{"formula": "FeYF6", "sg": "C2/m", "xc": "PBEsol", "lattice constant a [Å]": 5.288, "lattice constant b [Å]": 8.444, "lattice constant c [Å]": 5.155, "density [g/cm³]": 3.822, "mean distance to the nearest neighbour [Å]": 1.969, "β of the conventional cell [°]": 102.4}
{"formula": "BaAu4Bi", "sg": "F-43m", "xc": "r2SCAN", "lattice constant a [Å]": 8.214}
{"formula": "SnNiY", "sg": "P31m", "xc": "r2SCAN", "lattice constant a [Å]": 7.252, "lattice constant c [Å]": 3.918}
{"formula": "Hf20Pd11Pt", "sg": "I4/mmm", "xc": "r2SCAN", "lattice constant a [Å]": 6.537, "lattice constant c [Å]": 28.58}
{"formula": "TaSe3", "sg": "P21/m", "xc": "r2SCAN+D3(BJ)", "lattice constant a [Å]": 9.881, "lattice constant b [Å]": 3.506, "lattice constant c [Å]": 10.48, "density [g/cm³]": 7.975, "mean distance to the nearest neighbour [Å]": 2.620, "β of the conventional cell [°]": 106.5, "observed": "a = 9.822, b = 3.495 Å (monoclinic layered TaSe3, single crystal, 298 K, single-crystal XRD, on the paper's own axes)"}
{"formula": "CoSrSi", "sg": "P4/nmm", "xc": "r2SCAN", "lattice constant a [Å]": 3.892, "lattice constant c [Å]": 9.063}
{"formula": "Al6NbTi", "sg": "C2/m", "xc": "r2SCAN", "lattice constant a [Å]": 9.398, "lattice constant b [Å]": 3.822, "lattice constant c [Å]": 7.649}
{"formula": "Al2Pt4LaMg", "sg": "R-3m", "case": "Ga-on-Al substitution, 1 in 8", "xc": "r2SCAN", "lattice constant a [Å]": 4.292, "lattice constant c [Å]": 26.89, "mean distance from the doped site to its 10 nearest neighbours [Å]": 2.808, "change in volume per atom [%]": 0.034}